Simulation summary

r²SCAN+rVV10 gives a neutral N vacancy (site 1 of 2) in BN [P-6m2] (36-atom cell) a calculated widest gap near the Fermi level of 2.549 eV and a calculated gap between filled and empty levels of 0.432 eV. Measurements on undoped BN (P-6m2) find an optical gap of 6.04 eV (deep-UV cryogenic micro-photoluminescence of the exciton).